Computed values

Calculations on rock-salt ScSb with r2SCAN yield an orientationally averaged coefficient of linear thermal expansion α<sub>L</sub> at 300 K from fully quasiharmonic r²SCAN calculations of 11.4 ppm/K and a proportion of the positive part of the thermal expansion coefficient α at 300 K cancelled by phonons with Grüneisen parameter γ < 0, from the r2SCAN functional of 1 %. Calculations on LaOsSi2 [P21/m] with r2SCAN yield an orientationally averaged coefficient of linear thermal expansion α<sub>L</sub> at 300 K from fully quasiharmonic r²SCAN calculations of 7.8 ppm/K and a proportion of the positive part of the thermal expansion coefficient α at 300 K cancelled by phonons with Grüneisen parameter γ < 0, from the r2SCAN functional of 0.00 %. Calculations on orthorhombic perovskite ScAlO<sub>3</sub> with r2SCAN yield an orientationally averaged coefficient of linear thermal expansion α<sub>L</sub> at 300 K from fully quasiharmonic r²SCAN calculations of 7.4 ppm/K and a proportion of the positive part of the thermal expansion coefficient α at 300 K cancelled by phonons with Grüneisen parameter γ < 0, from the r2SCAN functional of 0.00 %. When it is measured, the linear thermal expansion coefficient is 9 10⁻⁶/K (283 to 1373 K, high-temperature X-ray powder diffraction). With r2SCAN, we obtain for rhombohedral Mn<sub>3</sub>Co<sub>3</sub>Ga<sub>2</sub> [R3m] an orientationally averaged coefficient of linear thermal expansion α<sub>L</sub> at 300 K from fully quasiharmonic r²SCAN calculations of 12.9 ppm/K and a proportion of the positive part of the thermal expansion coefficient α at 300 K cancelled by phonons with Grüneisen parameter γ < 0, from the r2SCAN functional of 0.00 %. With r2SCAN, we obtain for gamma-MoC [P-6m2] an orientationally averaged coefficient of linear thermal expansion α<sub>L</sub> at 300 K from fully quasiharmonic r²SCAN calculations of 4.1 ppm/K, a proportion of the positive part of the thermal expansion coefficient α at 300 K cancelled by phonons with Grüneisen parameter γ < 0, from the r2SCAN functional of 0.00 %, a minimum principal CTE α<sub>min</sub> at 300 K (r2SCAN) of 3.7 ppm/K and a largest principal thermal expansion coefficient at 300 K calculated with r2SCAN of 4.2 ppm/K. When MoC (hexagonal) is measured, the linear thermal expansion coefficient is 5.76 10⁻⁶/K. Calculations on LN-type ZnSnO<sub>3</sub> with r2SCAN yield an orientationally averaged coefficient of linear thermal expansion α<sub>L</sub> at 300 K from fully quasiharmonic r²SCAN calculations of 7.6 ppm/K and a proportion of the positive part of the thermal expansion coefficient α at 300 K cancelled by phonons with Grüneisen parameter γ < 0, from the r2SCAN functional of 0.00 %. With r2SCAN, we obtain for tetragonal MgZrN<sub>2</sub> [I4<sub>1</sub>/amd] an orientationally averaged coefficient of linear thermal expansion α<sub>L</sub> at 300 K from fully quasiharmonic r²SCAN calculations of 10.0 ppm/K, a proportion of the positive part of the thermal expansion coefficient α at 300 K cancelled by phonons with Grüneisen parameter γ < 0, from the r2SCAN functional of 0.00 %, a minimum principal CTE α<sub>min</sub> at 300 K (r2SCAN) of 7.6 ppm/K and a largest principal thermal expansion coefficient at 300 K calculated with r2SCAN of 13.3 ppm/K. With r2SCAN, we obtain for monoclinic La<sub>2</sub>NiSnO<sub>6</sub> [P2<sub>1</sub>/c] an orientationally averaged coefficient of linear thermal expansion α<sub>L</sub> at 300 K from fully quasiharmonic r²SCAN calculations of 8.0 ppm/K and a proportion of the positive part of the thermal expansion coefficient α at 300 K cancelled by phonons with Grüneisen parameter γ < 0, from the r2SCAN functional of 0.00 %. Calculations on hexagonal Nb<sub>3</sub>AlC<sub>2</sub> [P6<sub>3</sub>/mmc] with r2SCAN yield an orientationally averaged coefficient of linear thermal expansion α<sub>L</sub> at 300 K from fully quasiharmonic r²SCAN calculations of 6.4 ppm/K, a proportion of the positive part of the thermal expansion coefficient α at 300 K cancelled by phonons with Grüneisen parameter γ < 0, from the r2SCAN functional of 0.00 %, a minimum principal CTE α<sub>min</sub> at 300 K (r2SCAN) of 4.8 ppm/K and a largest principal thermal expansion coefficient at 300 K calculated with r2SCAN of 6.9 ppm/K. With r2SCAN, we obtain for Sr2PbO4 [Pbam] an orientationally averaged coefficient of linear thermal expansion α<sub>L</sub> at 300 K from fully quasiharmonic r²SCAN calculations of 12.0 ppm/K and a proportion of the positive part of the thermal expansion coefficient α at 300 K cancelled by phonons with Grüneisen parameter γ < 0, from the r2SCAN functional of 0.00 %. With r2SCAN, we obtain for cubic MnGe [P2<sub>1</sub>3] an orientationally averaged coefficient of linear thermal expansion α<sub>L</sub> at 300 K from fully quasiharmonic r²SCAN calculations of 32.5 ppm/K and a proportion of the positive part of the thermal expansion coefficient α at 300 K cancelled by phonons with Grüneisen parameter γ < 0, from the r2SCAN functional of 0.00 %. Calculations on tetragonal NdCoSi<sub>3</sub> [I4mm] with r2SCAN yield an orientationally averaged coefficient of linear thermal expansion α<sub>L</sub> at 300 K from fully quasiharmonic r²SCAN calculations of 11.1 ppm/K and a proportion of the positive part of the thermal expansion coefficient α at 300 K cancelled by phonons with Grüneisen parameter γ < 0, from the r2SCAN functional of 0.00 %. With r2SCAN, we obtain for rock-salt TiC an orientationally averaged coefficient of linear thermal expansion α<sub>L</sub> at 300 K from fully quasiharmonic r²SCAN calculations of 6.0 ppm/K and a proportion of the positive part of the thermal expansion coefficient α at 300 K cancelled by phonons with Grüneisen parameter γ < 0, from the r2SCAN functional of 0.00 %. In the lab, TiC (Fm-3m) shows a linear thermal expansion coefficient of 7.4 10⁻⁶/K (B1 (NaCl), MC_x). Calculations on hexagonal OsB with r2SCAN yield an orientationally averaged coefficient of linear thermal expansion α<sub>L</sub> at 300 K from fully quasiharmonic r²SCAN calculations of 4.6 ppm/K and a proportion of the positive part of the thermal expansion coefficient α at 300 K cancelled by phonons with Grüneisen parameter γ < 0, from the r2SCAN functional of 0.00 %. Calculations on Ca2LaRuO6 [Pc] with r2SCAN+rVV10 yield an orientationally averaged coefficient of linear thermal expansion α<sub>L</sub> at 300 K from fully quasiharmonic r²SCAN calculations of 8.4 ppm/K and a proportion of the positive part of the thermal expansion coefficient α at 300 K cancelled by phonons with Grüneisen parameter γ < 0, from the r2SCAN functional of 0.00 %. Calculations on Ti2GaN [P63/mmc] with r2SCAN yield an orientationally averaged coefficient of linear thermal expansion α<sub>L</sub> at 300 K from fully quasiharmonic r²SCAN calculations of 8.3 ppm/K, a proportion of the positive part of the thermal expansion coefficient α at 300 K cancelled by phonons with Grüneisen parameter γ < 0, from the r2SCAN functional of 0.00 %, a minimum principal CTE α<sub>min</sub> at 300 K (r2SCAN) of 6.5 ppm/K and a largest principal thermal expansion coefficient at 300 K calculated with r2SCAN of 8.7 ppm/K. Calculations on Tm2In3 [P4/m] with r2SCAN yield an orientationally averaged coefficient of linear thermal expansion α<sub>L</sub> at 300 K from fully quasiharmonic r²SCAN calculations of 19.0 ppm/K and a proportion of the positive part of the thermal expansion coefficient α at 300 K cancelled by phonons with Grüneisen parameter γ < 0, from the r2SCAN functional of 0.00 %. Calculations on hexagonal NaNbO<sub>2</sub> [P6<sub>3</sub>/mmc] with r2SCAN+rVV10 yield an orientationally averaged coefficient of linear thermal expansion α<sub>L</sub> at 300 K from fully quasiharmonic r²SCAN calculations of 9.2 ppm/K, a proportion of the positive part of the thermal expansion coefficient α at 300 K cancelled by phonons with Grüneisen parameter γ < 0, from the r2SCAN functional of 0.00 %, a minimum principal CTE α<sub>min</sub> at 300 K (r2SCAN) of 6.5 ppm/K and a largest principal thermal expansion coefficient at 300 K calculated with r2SCAN of 13.6 ppm/K. Calculations on zinc-blende AlSb with r2SCAN+rVV10 yield an orientationally averaged coefficient of linear thermal expansion α<sub>L</sub> at 300 K from fully quasiharmonic r²SCAN calculations of 4.4 ppm/K and a proportion of the positive part of the thermal expansion coefficient α at 300 K cancelled by phonons with Grüneisen parameter γ < 0, from the r2SCAN functional of 29 %. When it is measured, the linear thermal expansion coefficient is 4.88 10⁻⁶/K (300 K). With r2SCAN, we obtain for calcium ferrite-type CaAl<sub>2</sub>O<sub>4</sub> an orientationally averaged coefficient of linear thermal expansion α<sub>L</sub> at 300 K from fully quasiharmonic r²SCAN calculations of 8.4 ppm/K, a proportion of the positive part of the thermal expansion coefficient α at 300 K cancelled by phonons with Grüneisen parameter γ < 0, from the r2SCAN functional of 0.00 %, a minimum principal CTE α<sub>min</sub> at 300 K (r2SCAN) of 6.8 ppm/K and a largest principal thermal expansion coefficient at 300 K calculated with r2SCAN of 10.1 ppm/K. In experiments on CaAl2O4 (P21/c), the linear thermal expansion coefficient is 6.5 10⁻⁶/K (273 to 1073 K). With r2SCAN, we obtain for m-ZrO<sub>2</sub> an orientationally averaged coefficient of linear thermal expansion α<sub>L</sub> at 300 K from fully quasiharmonic r²SCAN calculations of 6.1 ppm/K, a proportion of the positive part of the thermal expansion coefficient α at 300 K cancelled by phonons with Grüneisen parameter γ < 0, from the r2SCAN functional of 1 %, a minimum principal CTE α<sub>min</sub> at 300 K (r2SCAN) of 1.9 ppm/K and a largest principal thermal expansion coefficient at 300 K calculated with r2SCAN of 11.4 ppm/K. In experiments on it, the linear thermal expansion coefficient is 8 10⁻⁶/K (monoclinic, 298 to 1353 K). Calculations on orthorhombic HgPt<sub>3</sub>O<sub>6</sub> [Cmmm] with r2SCAN yield an orientationally averaged coefficient of linear thermal expansion α<sub>L</sub> at 300 K from fully quasiharmonic r²SCAN calculations of 5.1 ppm/K and a proportion of the positive part of the thermal expansion coefficient α at 300 K cancelled by phonons with Grüneisen parameter γ < 0, from the r2SCAN functional of 0.00 %.